Simulation summary

compound & space group & system & measured & method & result \\
\hline
TiHfN2 & R-3m, rhombohedral & - & - & r2SCAN meta-GGA & lattice constant a 3.119 Å; lattice constant c 15.11 Å; density 9.956 g/cm³; mean distance to the nearest neighbour 2.186 Å; mean distance from Hf to its 6 nearest neighbours 2.221 Å \\
GaIr2ZrY & F222, orthorhombic & - & - & r2SCAN meta-GGA & lattice constant a 5.753 Å; lattice constant b 5.755 Å; lattice constant c 11.92 Å; density 10.67 g/cm³; mean distance to the nearest neighbour 2.718 Å; mean distance from Ga to its 8 nearest neighbours 2.763 Å \\
Sn2Hf & Cmcm, orthorhombic & -0.75% (001) biaxial strain & - & r2SCAN meta-GGA & lattice constant a 4.100 Å; lattice constant b 15.59 Å; lattice constant c 4.229 Å; density 10.22 g/cm³; mean distance to the nearest neighbour 2.968 Å; shortest distance from Sn to its first shell of neighbours 2.945 Å \\
titanium monoxide & P-62m, hexagonal & +3% (0001) biaxial strain & unstrained TiO (P-62m): a = 4.994, c = 2.877 Å (single crystal, X-ray diffraction); unstrained TiO (phase not stated): density = 4.92 g/cm³ (293 K) & r2SCAN meta-GGA & lattice constant a 5.127 Å; lattice constant c 2.817 Å; density 4.962 g/cm³; mean distance to the nearest neighbour 2.041 Å; shortest distance from Ti to its first shell of neighbours 2.003 Å; longest distance from Ti to its first shell of neighbours 2.119 Å \\
Cu2AgI4 & P-42m, tetragonal & -1.2% (001) biaxial strain & - & r2SCAN meta-GGA & lattice constant a 5.915 Å; lattice constant c 6.471 Å; density 5.446 g/cm³; mean distance to the nearest neighbour 2.616 Å; shortest distance from Ag to its first shell of neighbours 2.792 Å; longest distance from Ag to its first shell of neighbours 2.792 Å \\
VTiN & P3m1, trigonal & - & - & r2SCAN meta-GGA & lattice constant a 2.911 Å; lattice constant c 4.608 Å; density 5.540 g/cm³; mean distance to the nearest neighbour 2.036 Å \\
HfSnSiGeO7 & P1, triclinic & ε_[001] = -1.2%, uniaxial & - & r2SCAN meta-GGA & lattice constant a 4.772 Å; lattice constant b 5.593 Å; lattice constant c 5.561 Å; density 5.908 g/cm³; mean distance to the nearest neighbour 1.765 Å; shortest distance from O to its first shell of neighbours 1.629 Å \\
Al3Ga2O8 & C2/m, monoclinic & +1% (010) biaxial strain & - & r2SCAN meta-GGA & lattice constant a 9.825 Å; lattice constant b 5.676 Å; lattice constant c 4.945 Å; density 4.517 g/cm³; mean distance to the nearest neighbour 1.861 Å; shortest distance from Al to its first shell of neighbours 1.870 Å \\
CuNiMg2 & P4/mmm, tetragonal & - & - & r2SCAN meta-GGA & lattice constant a 3.037 Å; lattice constant c 6.258 Å; density 4.915 g/cm³; mean distance to the nearest neighbour 2.640 Å \\
Sn2PtS3Se3 & Cm & - & - & r2SCAN+rVV10 & lattice constant a 19.11 Å; lattice constant b 3.703 Å; lattice constant c 5.902 Å; density 6.086 g/cm³; mean distance to the nearest neighbour 2.519 Å; β of the conventional cell 90.05 ° \\
HgCd2MgTe4 & P-42m, tetragonal & under an applied pressure of 1 GPa & - & HSE06 hybrid DFT & lattice constant a 6.480 Å; lattice constant c 6.497 Å; density 5.845 g/cm³; mean distance to the nearest neighbour 2.792 Å; shortest distance from Mg to its first shell of neighbours 2.776 Å; longest distance from Mg to its first shell of neighbours 2.776 Å \\
ScLaSb & P4/nmm, tetragonal & - & - & r2SCAN meta-GGA & lattice constant a 4.499 Å; lattice constant c 8.511 Å; density 5.892 g/cm³; mean distance to the nearest neighbour 3.147 Å; mean distance from La to its 5 nearest neighbours 3.334 Å \\